| formula | space group | case | functional | remark | cell volume per atom [Å³ per atom] | lab value |
|---|---|---|---|---|---|---|
| La2ScTaO7 | Cmmm | - | MACE-MPA-0 (machine-learned potential) | - | 14.5 | - |
| LuYAl2O6 | R32 | under biaxial strain of +0.5% in the (10-10) plane | PET-MAD-S 1.6 (machine-learned potential) | doubtful: the cells may differ in a second way, such as a distortion that only some of them made, so their differences needn't come from the stated change | 10.0 | - |
| InAlPAs | P3m1 | under biaxial strain of +1% in the (0001) plane | SevenNet-0+D3(BJ) (machine-learned potential) | - | 24.4 | - |
| NaFeN | P63mc | - | PET-OMat-S+D3(BJ) (machine-learned potential) | - | 12.5 | - |
| PbHgS2 | R3m | - | GGA-PBE | - | 31.4 | - |
| BaAl2SnO6 | R32 | at 1.5 GPa | rigid-ion Morse (force field) | - | 11.0 | - |
| TaP | Fm-3m | - | optB88-vdW | - | 16.3 | - |
| TaWMoN3 | R3 | -1.5% biaxial strain in the (0001) plane | optB88-vdW | - | 10.3 | - |
| Ge3PbC4 | P3m1 | - | PBE+D3(BJ) | - | 16.1 | - |
| Sr4PdPb | Pmn21 | uniaxial strain ∥ [010]: -2.4% | GGA-PBE | - | 36.9 | - |
| K2SeBr6 | Fm-3m | uniaxial strain ∥ [110]: +2% | MACE-MPA-0+D3(BJ) (machine-learned potential) | - | 32.4 | unstrained K2SeBr6 (Fm-3m): volume 30.91 Å³/atom (diffraction) |
| ScYAl2O6 | P4/mmm | - | GGA-PBEsol | - | 9.7 | - |
| Sr2CrTeO6 | P-1 | - | PBE+U | - | 13.4 | - |
| white tin (Sn) | - | - | PBE+D3(BJ) | - | 27.0 | volume 27.06 Å³/atom (298 K, diffraction) |
| Pt2BeSi | Fm-3m | - | r²SCAN | - | 12.8 | - |
| SnSiO4 | Cmmm | - | GGA-PBE | - | 10.2 | - |